Calculated properties

With PBE+D3(BJ), we obtain for a 2D slab of CuNi2I6 [C2/m, monoclinic] (2 layers) (remark: not the ground state) a density of states at the Fermi energy of 0.594 states/eV per atom, a degree of spin polarisation around E_F of 56.84 % and a largest local magnetic moment (spin contribution) of 1.154 μB. Calculations on the (001) surface plane of KF [Fm-3m, cubic] (21.3 Å film) with DFT-PBE (remark: doubtful: it includes the strain energy of another functional's geometry) yield a surface energy of 0.1 J m-2. With DFT-PBEsol, we obtain for Ca4Al6O13 [I-43m, cubic] a cell length a of 8.793 angstrom, a ρ_calc of 2.590 g/cm³, a ⟨d_NN⟩ of 1.872 angstrom and an average bond length from Ca to its 4 closest atoms of 2.265 angstrom. In the lab, it shows a = 8.821 Å (powder diffraction) and a density of 2.5 g/cm³ (sodalite type, single crystal, directly measured density). With CHGNet 0.3.0+D3(BJ) (machine-learned potential), we obtain for Ga2Se3 [P6122, hexagonal] an average volume per atom of 24 Å³/atom. Experiment gives Ga2Se3 (Cc) a volume of 24.56 Å³/atom (diffraction). With PBE+D3(BJ), we obtain for ordered Ga0.6Al0.4P [Cm, monoclinic] a calculated widest DOS gap near the Fermi level E_F of 1.669 eV and a calculated gap between the highest occupied and lowest unoccupied levels of 1.669 eV. Calculations on the (110) surface of B2 ScAl [Pm-3m] (21.3 Å film) with DFT-r2SCAN (remark: doubtful: it includes the strain energy of another functional's geometry) yield a surface energy of 1.4 J m-2. With DFT (LDA), we obtain for the (110) surface plane of LiSc2Pt [Fm-3m, cubic] (6.9 Å film) a work function of 3.6 eV. With rev-vdW-DF2, we obtain for a neutral Ta antisite on the Nb site (site 2 of 2) in TiNb2TaC4 [P2/m, monoclinic] (32-atom cell, from the pure elements) (remark: doubtful: it includes the strain energy of another functional's geometry) an E_f of -0.1 eV. With rev-vdW-DF2, we obtain for the (100) surface plane of SrSi [Cmcm, orthorhombic] (9.4 Å film) (remark: doubtful: it includes the strain energy of another functional's geometry) a surface energy of 1.0 J m-2. Calculations on the (100) surface of beta-Li2SO4 [P21/c] (8.1 Å film) with HSE06@PBE yield a calculated bandgap energy of 7.6 eV. With PBE+D3(BJ), we obtain for Sb substituting for Te in In2Ga2Se3Te [P3m1] (1 in 4) (remark: doubtful) a total magnetization of the cell of 0.304 μB and a largest local magnetic moment (spin contribution) of 0.020 μB. With DFT-PBEsol, we obtain for the (111) surface plane of cuprite Cu2O (9.8 Å film) a ⟨d_NN⟩ of 1.829 angstrom, a film thickness t from the outermost nuclear positions of 8.680 angstrom and a minimum nearest-neighbour distance of 1.806 angstrom. With DFT-PBEsol, we obtain for Mn3Fe3Co2 [P-4m2, tetragonal] (remark: doubtful) an E_form of 0.1 eV per atom. With DFT-r2SCAN, we obtain for the (110) surface plane of Li3Cl2I [I4/mmm, tetragonal] (8.2 Å film) (remark: doubtful) an electron affinity (EA) of 1.1 eV. Calculations on the (001) surface plane of monoclinic ZrO2 (5.2 Å film) with DFT-PBEsol yield an ionization potential (IP) of 7.1 eV. Calculations on the (110) surface plane of ZrSnS4 [Imma, orthorhombic] (10.2 Å film) with HSE06@PBE yield an electron affinity (EA) of 4.7 eV. Calculations on a sheet of FeNiI4 [P21/m] (1 layer) with DFT (LDA) yield a largest local magnetic moment (spin contribution) of 3.293 μB. With GFN1-xTB (tight binding), we obtain for Al5GaP3As3 [Cm, monoclinic] a K_0 of 68 GPa. With DFT-r2SCAN, we obtain for the (11-20) surface plane of VMoN2 [P-6m2, hexagonal] (6.9 Å film) a mean density of states in a window of roughly ±0.2 eV centred on E_F of 0.554 states/eV per atom. With DFT-PBEsol, we obtain for a neutral vacant N site in WN [P3m1, trigonal] (under +1% of biaxial strain in the (0001) plane, 36-atom cell) a mean density of states in a window of roughly ±0.4 eV centred on E_F of 0.462 states/eV per atom. Calculations on Mg3Sn [P63/mmc, hexagonal] with DFT-PBE yield a mean density of states in a window of roughly ±0.2 eV centred on E_F of 0.472 states/eV per atom. With DFT-PBEsol, we obtain for SrLi [Pm-3m, cubic] a mean density of states in a window of roughly ±0.4 eV centred on E_F of 0.957 states/eV per atom, a direction-averaged Drude plasma frequency of 4.649 eV, a ⟨ρλ⟩ (orientational average) of 12.50 10⁻¹⁶ Ω m² and an alloy formation energy referenced to the Im-3m phases of strontium and lithium of 20.85 meV/atom. With DFT-r2SCAN, we obtain for HfZr3C3N [R3m] a mean density of states in a window of roughly ±0.4 eV centred on E_F of 0.150 states/eV per atom. With r²SCAN+D3(BJ), we obtain for a neutral vacant Au site (next to 12 Au) in AgAu7 [Fm-3m, cubic] (32-atom cell, Ag-rich) (remark: doubtful: it includes the strain energy of another functional's geometry) an E_f of 0.8 eV. Calculations on a neutral vacant Sb site in a sheet of GeBiSbTe4 (28-atom cell, from the pure elements) with MACE-MPA-0 (machine-learned potential) yield an E_f of 0.8 eV. Calculations on a Sc-on-Mo substitution in TiMoS4 [P-6m2, hexagonal] (1 in 4) with rev-vdW-DF2 yield a mean density of states in a window of roughly ±0.4 eV centred on E_F of 0.526 states/eV per atom. With SCAN, we obtain for the (11-20) surface plane of SiC [P-6m2, hexagonal] (10.8 Å film) an ionization potential (IP) of 5.2 eV. Measurements on SiC (cubic, F-43m) find an ionisation energy of 7 eV (photoemission threshold). Calculations on the (11-20) surface of ScGaZnO4 [R3m] (4.9 Å film) with DFT-r2SCAN yield a surface energy of 1.4 J m-2. Calculations on Al2AsPO8 [I-4, tetragonal] with DFT-PBEsol yield a ρ_calc of 2.492 g/cm³, a ⟨d_NN⟩ of 1.644 angstrom, a cell length a of 7.154 angstrom, a unit-cell parameter c of 14.99 angstrom, an average bond length from As to its 4 closest atoms of 1.699 angstrom and an average bond length from P to its 4 closest atoms of 1.545 angstrom. With DFT-PBE, we obtain for a neutral Ge antisite on the C site (site 1 of 5) in Si6C5Ge [P1, triclinic] (24-atom cell) a mean density of states in a window of roughly ±0.4 eV centred on E_F of 0.122 states/eV per atom. With DFT-HSE06, we obtain for CsKAgInCl6 [F-43m, cubic] (remark: doubtful: it includes the strain energy of another functional's geometry) an excess enthalpy over a mechanical mixture of Fm-3m Cs2AgInCl6 and Fm-3m K2AgInCl6 of 1.233 meV/atom. Calculations on SbTiO3 [R3m, rhombohedral] with MACE-MPA-0 (machine-learned potential) yield an average volume per atom of 14 Å³/atom.